{"formula": "InGa3P3Sb", "sg": "R3m", "case": "+1% biaxial strain in the (0001) plane", "xc": "SevenNet-0 (machine-learned potential)", "remark": "without LO-TO splitting", "top zone-centre optical mode [cm^-1]": 343}
{"formula": "kesterite Cu2ZnSnSe4", "sg": "I-4", "case": "biaxial ε_∥ = -0.5%, (100) plane", "xc": "r2SCAN", "remark": "without LO-TO splitting", "top zone-centre optical mode [cm^-1]": 226, "observed": "unstrained Cu2ZnSnSe4 (I-4): highest zone-centre phonon = 236 cm⁻¹ (powder, Raman)"}
{"formula": "Ag1 Rh2 Ru3", "sg": "P3m1", "xc": "MACE-MPA-0 (machine-learned potential)", "remark": "without LO-TO splitting", "top zone-centre optical mode [cm^-1]": 198}
{"formula": "CsSrAs", "sg": "P4/nmm", "xc": "r2SCAN", "remark": "without LO-TO splitting", "top zone-centre optical mode [cm^-1]": 154}
{"formula": "Ga3 Mg1 Zn2", "sg": "Cmmm", "xc": "PET-OMat-S (machine-learned potential)", "remark": "without LO-TO splitting", "top zone-centre optical mode [cm^-1]": 216}
{"formula": "YGaF6", "sg": "Fm-3m", "xc": "PBEsol", "remark": "without LO-TO splitting", "top zone-centre optical mode [cm^-1]": 638}
{"formula": "B6 Sc2 Ti1", "sg": "P6/mmm", "xc": "r2SCAN", "remark": "without LO-TO splitting", "top zone-centre optical mode [cm^-1]": 846}
{"formula": "Br2 Cd1 F1 Tl1", "sg": "P21/m", "xc": "vdW-DF-cx", "remark": "without LO-TO splitting", "top zone-centre optical mode [cm^-1]": 326}